Measurements on Ni (Fm-3m) find a volume of 10.94 Å³/atom (293 K, diffraction). According to SevenNet-l3i5 (machine-learned potential), hcp Ni has a V/N of 10.8 Å^3/atom. At the GLLB-SC level, a sheet of BiSbSeTe2 (remark: doubtful) shows a directionally averaged hole effective mass (harmonic mean) of 0.294 m₀. According to DFT (r2SCAN), C3 N3 Nb2 Ti4 (Pm, monoclinic) (under biaxial strain of +0.8% in the (001) plane) has a lattice constant a of 5.369 Å, a lattice parameter b of 3.089 Å, a unit-cell parameter c of 7.505 Å, a ρ$_{calc}$ of 6.075 g/cm³, a mean distance to the closest neighbouring atom of 2.153 Å and a minimum first-shell distance around C of 2.125 Å. At the DFT-PBE level, Al5 Mo3 (Pmmm, orthorhombic) (with the lattice vectors of Ti$_3$Al$_5$) shows a DOS near E$_F$ (about ±0.2 eV) of 0.893 states/eV per atom. At the SevenNet-0 (machine-learned potential) level, Mg10ZnPb (P-62m) (+0.75% biaxial strain in the (0001) plane) shows a total energy per atom referenced to zero strain of 0.293 meV/atom and an average in-plane stress (σ$_{xx}$ + σ$_{yy}$)/2 (tensile > 0) of 0.282 GPa. According to DFT-PBEsol, Hf2 Nb1 O8 Ti1 (P$\bar{4}$2m, tetragonal) has a lattice constant a of 5.029 Å. According to DFT-PBEsol, Al1 Cr4 S8 (F$\bar{4}$3m, cubic) has a formation energy of -0.83 eV per atom. According to MACE-MPA-0 (machine-learned potential), La2 Mo1 S2 Sb1 (P$\bar{4}$m2, tetragonal) (remark: without LO-TO splitting) has an ω$_{max}$(Γ) of 217 cm-1. In experiments on CrP (Pnma), the density is 5.49 g/cm³ (X-ray) and a = 5.36, b = 3.11, c = 6.02 Å (on the paper's own axes). According to DFT-PBEsol, MnP-type CrP (Pnma) has a ρ$_{calc}$ of 5.874 g/cm³, a mean distance to the closest neighbouring atom of 2.284 Å, a lattice constant a of 5.280 Å, a lattice parameter b of 3.017 Å, a unit-cell parameter c of 5.889 Å and an average Cr-site bond length (6 nearest neighbors) of 2.334 Å. At the SevenNet-l3i5 (machine-learned potential) level, C1 In1 Mg1 Sc1 (P$\bar{6}$m2, hexagonal) (remark: without LO-TO splitting) shows an ω$_{max}$(Γ) of 489 cm-1. According to PET-OMAD-S+D3(BJ) (machine-learned potential), Al2 N7 Sc5 (R$\bar{3}$m, rhombohedral) has a B$_0$ of 227 GPa. According to PBE+SOC, ordered Rb$_{0.5}$Li$_{0.5}$H (P4/mmm, tetragonal) (remark: without LO-TO splitting) has an ω$_{max}$(Γ) of 884 cm-1.